We ran r2SCAN on cubic GdNiSb (F-43m) and found that its single-crystal elastic constant C11 is 202 GPa, its single-crystal elastic constant C12 is 42.0 GPa and its single-crystal elastic constant C44 is 45.4 GPa. When monoclinic Mg<sub>6</sub>AuIn<sub>3</sub> (P2<sub>1</sub>/m) is calculated with r2SCAN, the formation energy from the elements is -0.22 eV/atom. When orthorhombic Zr<sub>2</sub>Zn<sub>3</sub>Al<sub>3</sub> (Pmmm) is calculated with r2SCAN, the 4d-projected electron count per Zr site in the occupied bands is 3.8, the mean energy of the filled zirconium 4d states measured from the Fermi level is -2.04 eV, the 3d-projected electron count per Zn site in the occupied bands is 9.9, the mean energy of the filled zinc 3d states measured from the Fermi level is -7.40 eV, the 3p-projected electron count per Al site in the occupied bands is 2.5 and the mean energy of the filled aluminum 3p states measured from the Fermi level is -3.27 eV. We ran r2SCAN on tetragonal Cu<sub>2</sub>Au<sub>4</sub>Ga (I4/mmm) and found that its reflectivity (450 nm) is 54 %, its reflectivity (550 nm) is 65 %, its reflectivity (633 nm) is 69 % and its reflectivity (650 nm) is 71 %. We ran r²SCAN shifted to the HSE06 gap on orthorhombic Sr<sub>3</sub>VO<sub>6</sub> (Cmc2<sub>1</sub>) and found that its refractive index n<sub>a</sub> at 589 nm is 1.87, its RI at 589 nm (along b) is 1.86 and its RI at 589 nm (along c) is 3.15. When tetragonal Mo<sub>10</sub>Si<sub>5</sub>P (I422) is calculated with r2SCAN, the Mo-4d N(E<sub>F</sub>) per eV per Mo atom is 0.91, the Si-3p N(E<sub>F</sub>) per eV per Si atom is 0.086 and the P-3p N(E<sub>F</sub>) per eV per P atom is 0.093. When monoclinic SrCu<sub>2</sub>In<sub>2</sub> (C2/m) is calculated with r2SCAN, the single-crystal elastic constant C11 is 70.4 GPa, the single-crystal elastic constant C12 is 35.4 GPa, the single-crystal elastic constant C13 is 37.2 GPa, the single-crystal elastic constant C22 is 78.4 GPa, the single-crystal elastic constant C23 is 39.3 GPa and the single-crystal elastic constant C33 is 105 GPa. When rhombohedral In<sub>6</sub>SnCl<sub>8</sub> (R-3) is calculated with r²SCAN+rVV10, the volume is 31.2 Å3/atom. When tetragonal ScAgAs<sub>2</sub> (P4/nmm) is calculated with r2SCAN, the colour parameter L* is 77, the colour parameter a* is 2, the CIE b* is 4 and the CIELAB chroma is 5. We ran r2SCAN on tetragonal Co<sub>4</sub>ZnGe<sub>6</sub> (I-42m) and found that its colour parameter L* is 74, its colour parameter a* is -1, its CIE b* is -1 and its CIELAB chroma is 2. We ran r2SCAN on trigonal Ba<sub>3</sub>ZnGe<sub>2</sub>O<sub>8</sub> (P-3m1) and found that its modulus of rigidity (G) is 40.0 GPa, its tensile modulus is 106 GPa, its Poisson ratio (ν) is 0.32, its ρ is 5.94 g/cm³, its incompressibility K is 96.2 GPa and its universal anisotropy factor A<sub>U</sub> is 1.6. We ran r2SCAN on tetragonal CaIr<sub>2</sub>AlSi (P4/nmm) and found that its electronic DOS at the Fermi energy is 0.30 per eV per atom. We ran r²SCAN+U on rhombohedral Y<sub>2</sub>MgNiO<sub>6</sub> (R-3) and found that its formation energy from the elements is -2.81 eV/atom. We ran r2SCAN on trigonal SrTaAsO<sub>6</sub> (P312) and found that its 2p-projected electron count per O site in the occupied bands is 5.0 and its O 2p-band center vs. VBM (occupied states) is -1.96 eV. We ran r²SCAN+rVV10 on monoclinic CsTlWS<sub>4</sub> (P2<sub>1</sub>/m) and found that its valence-band separation E<sub>v1</sub> − E<sub>v2</sub> is 0.00 eV. When monoclinic Zr<sub>2</sub>Fe<sub>2</sub>GeSiC (Cm) is calculated with r2SCAN, the shortest Fe–C distance is 1.85 angstrom, the shortest Fe–Si distance is 2.31 angstrom, the shortest Fe–Ge distance is 2.38 angstrom and the shortest Zr–C distance is 2.41 angstrom. When monoclinic C<sub>7</sub>H<sub>5</sub>F<sub>2</sub>NO (P2<sub>1</sub>) is calculated with r²SCAN+rVV10 shifted to the HSE06 gap, the long-wavelength refractive index is 1.73, the ε<sub>∞</sub> is 2.99, the index of refraction at 589 nm is 1.77, the double refraction at long wavelengths is 0.303, the Δn at 589 nm is 0.342 and the Abbe no. is 25. We ran r²SCAN shifted to the HSE06 gap on PbPd(BO3)2 (R-3) and found that its direct absorption onset at α = 1 μm⁻¹ is 2.78 eV, its calculated optical absorption onset relative to E<sub>g</sub> is 0.09 eV, its direct absorption onset at α = 10 μm⁻¹ is 2.87 eV, its optical absorption coefficient for vertical transitions at a wavelength of 589 nm is 0.00 per μm and its maximum theoretical PV efficiency for a 0.5-micrometer-thick absorber (direct absorption only) is 7.1 %. When hexagonal YPd<sub>6</sub>Sn<sub>4</sub> (P-6m2) is calculated with r2SCAN, the average interband ε₂ between 800 and 2500 nm is 39. When TcH3C2O2Cl2 (P-1) is calculated with r²SCAN+rVV10, the effective mass of electrons at an angle of 6° to the crystallographic b axis is 23 mₑ, the m<sub>e</sub>* (15° from c*) is 39 mₑ and the electron effective mass m<sub>e</sub>* at 19° from a is 46 mₑ. We ran r²SCAN+rVV10 on monoclinic C<sub>16</sub>H<sub>10</sub>O<sub>5</sub> (Pc) and found that its electron effective mass m* is 3.40 mₑ. We ran r2SCAN on orthorhombic La<sub>2</sub>MnNi<sub>2</sub> (Immm) and found that its mean Bader basin volume V<sub>Bader</sub> of La is 23.4 Å3, its mean Bader basin volume V<sub>Bader</sub> of Mn is 18.7 Å3 and its mean Bader basin volume V<sub>Bader</sub> of Ni is 19.4 Å3. When C12H8O3S (P-1) is calculated with r²SCAN+rVV10 shifted to the HSE06 gap, the refractive index for 589 nm light polarised at an angle of 22° to the a-axis is 1.59, the n(589 nm) at 26° from the b axis is 2.01 and the refractive index at 39° from [001] at a wavelength of 589 nm is 2.10. In experiments on ThN (Fm-3m), the volume is 17.01 Å³/atom (diffraction). We ran r2SCAN on rock-salt thorium mononitride (Fm-3m) and found that its volume is 17.3 Å3/atom.